First-principles data

crystal & symmetry & system & experiment & theory & remark & result \\
\hline
VBr$_{3}$ & - & 2D sheet, isotropic in-plane strain of +0.5% & - & MACE-MPA-0 (machine-learned potential) & - & energy relative to the unstrained cell 0.246 meV/atom; mean in-plane stress, positive in tension 0.165 N/m \\
CaCNSb & No. 160 & - & - & DFT-PBEsol & without LO-TO splitting & top optical phonon 1744 cm⁻¹ \\
ordered In$_{0.5}$Ga$_{0.5}$P$_{0.5}$As$_{0.5}$ & No. 24 & uniaxial strain ε = -0.5% along [010] & - & HSE06@PBE & - & theoretical smallest direct gap 1.118 eV \\
ordered Hf$_{0.25}$Zr$_{0.5}$Ti$_{0.25}$O$_{2}$ & No. 21 & sheared by +1.5% between the [010] and [100] axes & - & DFT-PBEsol & - & energy relative to the unstrained cell 0.229 meV/atom; shear stress 0.384 GPa \\
CrNiAs & No. 189 & sheared by +6.75% between the [11$\bar{2}$0] and [1$\bar{1}$00] axes & CrNiAs (P-62m): net moment = 0.37 μB/atom (at 4.2 K, from magnetisation, by an Arrott plot, on a polycrystal) & DFT-PBEsol & - & net moment 0.93 μB per atom \\
HfPtSe$_{4}$ & No. 12 & (100) plane strained biaxially by -2% & - & vdW-DF-C09 & - & volume 22.1 Å³ per atom \\
ordered Sc$_{0.5}$In$_{0.5}$N & No. 166 & - & - & PET-MAD-S 1.6+D3(BJ) (machine-learned potential) & - & volume 11.8 Å³ per atom \\
Tl2LiInCl6 & P-3m1 & at 4 GPa & - & DFT (LDA) & - & volume 21.2 Å³ per atom \\
Ba$_{2}$TiSnO$_{6}$ & No. 123 & (001) plane strained biaxially by -1.5% & - & CHGNet 0.3.0 (machine-learned potential) & - & volume 13.7 Å³ per atom \\
Fe$_{2}$Si$_{5}$ & No. 123 & - & - & DFT-PBE & - & density of states within about 0.4 eV of the Fermi level 0.389 states/eV per atom \\
inverse spinel MgGa2O4 & Imma & - & MgGa2O4 (spinel, Fd-3m): density = 5.298 g/cm³ (X-ray density) & DFT (r2SCAN) & - & lattice constant a 5.815 Å; lattice constant b 5.898 Å; lattice constant c 8.241 Å; density 5.352 g/cm³; mean distance to the nearest neighbour 1.907 Å; shortest distance from Ga to its first shell of neighbours 1.855 Å \\
BaHgF$_{2}$Cl$_{2}$ & No. 166 & - & - & SevenNet-l3i5 (machine-learned potential) & - & volume 27.1 Å³ per atom \\